Calculated properties

compound & space group & case & functional & remark & result & experimental value \\
\hline
AuNa₃Te₂ & I4₁32 & - & PBEsol & - & computed smallest direct gap 2.099 eV & - \\
WSSe & P3m1 & - & HSE06+D3 & - & computed smallest direct gap 1.200 eV & WSSe (alloy, P63/mmc): optical gap 1.77 eV (1 layer, micro-photoluminescence peak) \\
Zn₇SrO₈ & P3m1 & same cell size and shape as CaZn₇O₈ & vdW-DF-cx & - & computed smallest direct gap 1.178 eV & - \\
C₂ClNO & P1̄ & at 1.5 GPa & GLLB-SC & - & computed smallest direct gap 5.612 eV & - \\
PtNaO₆I & P312 & - & r2SCAN & - & computed smallest direct gap 2.622 eV & - \\
Bi₂AuK₂Cs₃ & R3̄m & applied [0001]–[112̄0] shear of +5.4% & PBEsol & - & computed smallest direct gap 0.948 eV & - \\
CuPN2 & I-42d & - & PBEsol & - & computed smallest direct gap 2.016 eV & - \\
LaBaNaBr₆ & P3 & - & M08-HX & - & computed smallest direct gap 7.215 eV & - \\
COS & R3m & -1% (101̄0) biaxial strain & r2SCAN+rVV10 & - & computed smallest direct gap 5.121 eV & - \\
SnTiSr₂O₆ & Fm3̄m & - & WC & - & computed smallest direct gap 3.144 eV & - \\
BiAs₂InSe₂Te₄ & Pm & - & B3LYP & doubtful & computed smallest direct gap 1.005 eV & - \\
InAlAs2 & P3m1 & -3% biaxial strain in the (11-20) plane & DD-RSH-CAM & - & computed smallest direct gap 1.439 eV & - \\
Zn₂CaS₃ & C2/m & - & HSE06 & - & computed smallest direct gap 2.780 eV; hole mass (harmonic mean over directions) 0.537 m_e & - \\
Al₂NaAgTe₄ & I4̄ & - & HSE06 & - & computed smallest direct gap 2.386 eV & - \\
ScSb₃Se₄Te₂ & Cm & - & rev-vdW-DF2 & - & computed smallest direct gap 0.431 eV & - \\
SnSi₇C₂ & Cm & +0.8% (001) biaxial strain & HSE06 & doubtful & computed smallest direct gap 0.811 eV & - \\
Ga₂ZnCu₂S₅ & Cm & +1.2% (010) biaxial strain & HSE06 & - & computed smallest direct gap 1.663 eV & - \\
MgCa₄Te₅ & R3̄m & at 1.5 GPa & GW (G0W0 from PBE) & - & computed smallest direct gap 3.475 eV & - \\
Hf₄Y₃LaO₁₄ & R3̄m & -1% (0001) biaxial strain & LAK & - & computed smallest direct gap 4.406 eV & - \\
SnY₂ZnN₄ & I4̄2m & - & evGW0@PBEsol & - & computed smallest direct gap 2.465 eV & - \\
SrS₃ & Aea2 & - & HSE06 & - & computed smallest direct gap 2.199 eV; hole mass (harmonic mean over directions) 0.754 m_e & - \\
C4H5N3O2 & P1 & - & HSE06+D3(BJ) & - & computed smallest direct gap 3.512 eV & - \\
C4H6N2S2Pb & Pmmn & - & HSE06+D3 & - & computed smallest direct gap 4.255 eV & - \\
GaTlSSe & P6₃mc & +2.4% strain applied along the [112̄0] axis & HSE06+D3 & - & computed smallest direct gap 0.839 eV; energy relative to the unstrained cell 3.081 meV/atom; uniaxial stress, positive in tension 1.605 GPa & - \\